r²SCANh run on LuCaNaH₆ [P6̄], (0001) in-plane biaxial strain of -1.5%, no out-of-plane cell relaxation finished: calculated band gap = 4.26 eV
DD-RSH-CAM run on LiAgAl2Te4 [I-42m] finished: calculated band gap = 2.28 eV
DD-r²SCANH run on Cu₂CaSiS₄ [I4̄2m] finished: calculated band gap = 3.32 eV
WC run on Pd₂Ta [Cmcm], (001) plane strained biaxially by -0.8% finished: calculated band gap = 0.00 eV
HSEsol run on WMgSe₄ [C2/c] finished: calculated band gap = 0.56 eV
hybrid DFT (HSE06) run on Cu₂MgSiS₂TeSe [P1] finished: calculated band gap = 2.14 eV
hybrid DFT (HSE06) run on CuAgBaAs₂ [I4̄m2], lattice fixed to that of BaMgCuAs₂ (remark: doubtful: it relaxed to a cell whose proportions differ from the given one's by over 8%) finished: calculated band gap = 0.00 eV
hybrid DFT (HSE06) run on Sn₅SSe₃Te [R3m], ε_[0001] = +0.75%, uniaxial finished: calculated band gap = 0.34 eV
r²SCAN+rVV10 run on Cd₄MgS₂Se₃ [R3m], under uniaxial strain of -4.5% in the [0001] direction, other dimensions fixed finished: calculated band gap = 1.48 eV
GFN1-xTB (tight binding) run on r-BN [R3m], -2% uniaxial strain along [11-20] finished: calculated band gap = 4.06 eV; vs measured: unstrained BN (3-layer polytype, R3m): optical gap = 5.95 eV (8 K, micro-photoluminescence)
hybrid DFT (HSE06) run on Li₂ClBr [I4̄2d] finished: calculated band gap = 6.51 eV
mTASK run on Li₂GeSe₂Te [Imm2], (001) plane strained biaxially by -1.5% finished: calculated band gap = 2.12 eV
HSEsol run on NbW [P2₁/m] finished: calculated band gap = 0.00 eV
hybrid DFT (HSE06) run on zinc blende MgSe [F4̄3m] finished: calculated band gap = 3.65 eV; vs measured: band gap = 4.05 eV (zinc blende, 300 K)
HISS run on TaRb₃Se₂Po₂ [Fmm2] finished: calculated band gap = 2.37 eV
r²SCAN+D4 run on Al₃In₃P₅As [Cm], lattice fixed to that of In₃Al₃P₅Sb finished: calculated band gap = 1.78 eV